Calculated properties

WVSe4, 2D sheet, isotropic in-plane strain of +4%; r2SCAN+rVV10; D(E) averaged from about 0.2 eV below to about 0.2 eV above EF 0.342 states/eV per atom; DOS spin polarization near EF -43.93 %; highest spin moment of any atom 1.032 μ_B
lonsdaleite (C) [P63/mmc], +2% biaxial strain in the (0001) plane; DFT (PBEsol); computed electronic band gap 3.21 eV [measured: unstrained C (diamond II, Fd-3m): band gap 5.47 eV]
tetragonal lead zirconate titanate 50/50 [P4/mmm, no. 123]; DFT (PBE) (remark: doubtful); electron band mass 0.80 m0
Ge3Si [P-3m1], +2% biaxial strain in the (11-20) plane; DFT-LDA; lowest ω_opt(Γ) (< 0 if imaginary) 51.16 cm-1
InGaSe2, sheet, on the lattice of InGaS2; PBE0@PBE; computed lowest direct bandgap 3.353 eV
tetragonal Pb4Pt [P4/nbm, no. 125], under 6 GPa; DFT (PBEsol); lattice constant a 6.571 Å; c 5.665 Å; density 13.90 g/cm^3; mean nearest-neighbor separation 2.843 Å; smallest first-neighbour distance of lead 2.843 Å; maximum distance from Pb to its first-shell neighbors 3.657 Å [measured: Pb4Pt (D1d, P4/nbm) at ambient pressure: a = 6.65, c = 5.97 Å]
rhombohedral AlGaAsSb [R3m, no. 160], (0001) biaxial strain, ε = -2%; PET-OMat-S (machine-learned potential); lowest ω_opt(Γ) (< 0 if imaginary) 50.91 cm-1
orthorhombic In3FeCaGe [Cmcm, no. 63]; DFT (PBE); lattice constant a 4.317 Å; cell parameter along the b axis 16.86 Å; c 7.440 Å
SrPbTi2O6 [P4/mmm], P4/mmm order with 33% unlike pairs; PET-MAD-S 1.6+D3(BJ) (machine-learned potential) (remark: doubtful: the cell's symmetry or starting geometry may have kept it from a lower structure); volume 11.9 Å³/atom
MgFe4As10 [R3m]; DFT (PBE); formation energy 0.20 eV atom⁻¹
Cs2AuSbCl6 [P4/mmm]; DFT (PBEsol) (remark: doubtful); density of states at the Fermi level 0.185 states/eV per atom
monoclinic lead metastannate [C2/m, no. 12]; HSE06@PBE; computed lowest direct bandgap 2.729 eV [measured: PbSnO3 (Fd-3m): band gap 2.8 eV (powder, UV-vis diffuse reflectance)]
monoclinic ZrHf3S6Se2 [Pm, no. 6], (001) biaxial strain, ε = +1.5%; PET-MAD-S 1.6+D3(BJ) (machine-learned potential); volume 23.6 Å³/atom
tetragonal SnGeTe2 [P4/mmm, no. 123]; DFT (PBEsol); lowest ω_opt(Γ) (< 0 if imaginary) -81.59 cm-1
rhombohedral SnCoSb2 [R3m, no. 160]; DFT-LDA; volume 27.0 Å³/atom
Ge2Si [P-3m1]; HSEsol; computed electronic band gap 1.03 eV
hexagonal HgCsSb [P63/mmc, no. 194]; PBE+D3(BJ); volume 38.6 Å³/atom
rhombohedral dichromium tritelluride [R-3, no. 148]; DFT-LDA; formation energy -0.10 eV atom⁻¹
wurtzite InAs [P63mc]; DFT (PBE); mean nearest-neighbor separation 2.671 Å; lattice constant a 4.356 Å; c 7.158 Å; mean distance d_avg of the 4 nearest atoms from the In site 2.673 Å [measured: a = 4.274 Å (wurtzite)]
orthorhombic Tl5Th3 [Cmcm, no. 63], ε_biax = +1% in the (001) plane, all other strains zero; r2SCAN meta-GGA; D(E) averaged from about 0.4 eV below to about 0.4 eV above EF 0.565 states/eV per atom; E(ε) − E(0) 2.951 meV/atom; mean in-plane normal stress in the tension-positive convention 1.628 GPa
AlZnInO4 [R3m]; r2SCAN meta-GGA; directionally averaged hole effective mass (harmonic mean) 2.202 m0
orthorhombic Li4C2PN3 [Amm2, no. 38], uniaxial strain ∥ [001]: +1.2%; HSE06@PBE; computed electronic band gap 3.02 eV
monoclinic GaCuCl4 [P2/m, no. 10]; PET-OMAD-S+D3(BJ) (machine-learned potential); volume 19.5 Å³/atom [measured: GaCuCl4 (P-42c): volume 24.90 Å³/atom (288 K, diffraction)]
rhombohedral ZrLi8O6 [R-3, no. 148]; DFT (PBEsol) (remark: doubtful); electron band mass 1.81 m0